DFT results

With rev-vdW-DF2, we obtain for Ge<sub>2</sub>NBr (Pmn2<sub>1</sub>) (in the unit cell of Ge<sub>2</sub>NCl) (remark: doubtful) a harmonic mean of the directional hole effective masses of 0.666 m_e.
With PET-MAD-S 1.6 (machine-learned potential), we obtain for AuAlSb4O12 (P2/m, No. 10) (+0.8% biaxial strain in the (010) plane) a cell volume per atom of 12.2 Å³/atom.
With PBEsol, we obtain for ScGaO<sub>3</sub> (R3c) (in the unit cell of GaAlO<sub>3</sub>) (remark: without LO-TO splitting) a highest Γ-point phonon frequency of 813 cm^-1.
With PET-OMat-S (machine-learned potential), we obtain for SnMoTe<sub>4</sub> (P3m1) (remark: doubtful: it includes the strain energy of another functional's geometry) an enthalpy of formation of 0.00 eV per atom.
Calculations on manganese telluride (P6<sub>3</sub>/mmc) ((0001) in-plane biaxial strain of +2.4%) with TPSS yield a net magnetization of 0.00 μB/atom.
With PBE, we obtain for Sn<sub>2</sub>CuAg<sub>5</sub> (Immm) an enthalpy of formation of 0.09 eV per atom.
Calculations on WMoO4 (P-6m2) (+2% biaxial strain in the (0001) plane) with PBEsol (remark: doubtful: the gap is so narrow that the bands may be crossed or inverted) yield a theoretical minimum direct band gap of 1.165 eV.
Calculations on SiGe (Iba2) (+3.6% biaxial strain in the (001) plane) with PBE (remark: doubtful) yield a density of states N(E) averaged over approximately E<sub>F</sub> ± 0.2 eV of 0.133 states/eV per atom.
With CHGNet 0.3.0 (machine-learned potential), we obtain for ZnMg<sub>5</sub>O<sub>6</sub> (C2/m) (under uniaxial strain of -3.6% in the [100] direction, other dimensions fixed) a strain energy of 10.20 meV atom⁻¹ and a tension-positive uniaxial stress of -10.14 GPa.
Calculations on antimony trifluoride (Pm-3m) with LDA (remark: doubtful) yield a lowest q = 0 optical phonon frequency ν<sub>opt</sub> (minus sign if imaginary) of -187.4 cm^-1.
With LDA, we obtain for SiO2 (P6222) (remark: doubtful: it includes the strain energy of another functional's geometry) a relative energy E<sub>rel</sub> (reference: P1 structure) of -37.17 meV atom⁻¹.
With PBEsol, we obtain for TiGeO<sub>4</sub> (Cmmm) (remark: doubtful) a static dielectric constant κ of 65.5.
With PBE+U, we obtain for MnHg<sub>2</sub>As<sub>2</sub>O<sub>9</sub> (I4cm) a cell volume per atom of 16.3 Å³/atom.
With r²SCAN, we obtain for HfSnO<sub>4</sub> (P-42<sub>1</sub>m) (under uniaxial strain of +3% in the [110] direction, other dimensions fixed) a harmonic mean of the directional hole effective masses of 1.753 m_e, a strain energy of 13.70 meV atom⁻¹ and a tension-positive uniaxial stress of 11.89 GPa.
With PBE, we obtain for a 2D slab of Bi<sub>2</sub>MnSe<sub>2</sub>Te<sub>2</sub> a theoretical E<sub>gap</sub> of 0.62 eV.
With PBE, we obtain for M'-YTaO4 (P2/c) (+2% biaxial strain in the (010) plane) a longest Y–neighbour distance in the first coordination sphere of 2.540 Å and a lattice strain Δd/d<sub>0</sub> of the (010) planes of -2.141 %.
Calculations on molybdenum mononitride (P6<sub>3</sub>/mmc) with r²SCAN yield a density of states N(E) averaged over approximately E<sub>F</sub> ± 0.2 eV of 0.354 states/eV per atom.
Calculations on HfBa<sub>2</sub>O<sub>4</sub> (I4/mmm) with PBE yield a lowest q = 0 optical phonon frequency ν<sub>opt</sub> (minus sign if imaginary) of 82.83 cm^-1, an ε<sub>∞</sub> (isotropic average) of 4.360, a mean long-wavelength refractive index of 2.088 and a signed birefringence (n<sub>ε</sub> − n<sub>ω</sub>) of 0.024.
With SevenNet-0+D3(BJ) (machine-learned potential), we obtain for 3R-indium monoselenide (-3% strain applied along the [0001] axis) a strain energy of 2.826 meV atom⁻¹ and a tension-positive uniaxial stress of -1.243 GPa.
Calculations on AsSb<sub>3</sub> (Cm) with LDA yield a cell volume per atom of 27.5 Å³/atom.
With PBE, we obtain for gamma-titanium aluminide (external pressure of 1.5 GPa) a ΔV/V<sub>0</sub> of -1.275 %.
With PBEsol, we obtain for CoAuAs (P-62m) a cell volume per atom of 15.0 Å³/atom.
Experiment gives KSbO3 (R-3) a volume of 15.11 Å³/atom (diffraction). With PBEsol, we obtain for ilmenite potassium metaantimonate a cell volume per atom of 15.5 Å³/atom.
With LDA, we obtain for SrCaZrTiO6 (P-42c) (-1% uniaxial strain along [001]) an a of 5.480 Å, a lattice constant c of 7.965 Å, a calculated density of 5.037 g cm⁻³, a ⟨d<sub>NN</sub>⟩ of 2.058 Å, a minimum first-shell distance around O of 1.934 Å and a longest O–neighbour distance in the first coordination sphere of 2.064 Å.
With LDA, we obtain for double perovskite strontium zinc tungstate (P2<sub>1</sub>/c) ((001) in-plane biaxial strain of +1%) a strain energy of 1.445 meV atom⁻¹ and a half-trace of the in-plane stress tensor (compression negative) of 2.088 GPa.
With GW (G0W0@PBE), we obtain for YLiH2F2 (R3m) a theoretical minimum direct band gap of 6.378 eV.
With r²SCAN, we obtain for GeSi<sub>3</sub>C<sub>3</sub>Sn (Cm) a minimum first-shell distance around Si of 1.885 Å and a longest Si–neighbour distance in the first coordination sphere of 1.966 Å.
Calculations on 3R graphite (carbon) (initial space group C2/m) with AIREBO (force field) (remark: doubtful: it includes the strain energy of another functional's geometry) yield a relative energy E<sub>rel</sub> (reference: P63/mmc structure) of 0.16 meV atom⁻¹.
Calculations on AlIn<sub>2</sub>Cu<sub>3</sub>O<sub>6</sub> (P-3m1) ((10-10) in-plane biaxial strain of +0.5%) with SevenNet-l3i5 (machine-learned potential) yield a cell volume per atom of 12.9 Å³/atom.
With PBE, we obtain for NbSi<sub>6</sub>C<sub>7</sub> (R3m) a density of states N(E) averaged over approximately E<sub>F</sub> ± 0.4 eV of 0.178 states/eV per atom.
Calculations on SrNi4Ge2 (I4/mcm) with PBE yield a cell volume per atom of 15.1 Å³/atom.
Calculations on Al5As4Sb (R3m) (+0.8% uniaxial strain along [0001]) with PBEsol yield an effective mass of electrons of 0.32 m_e.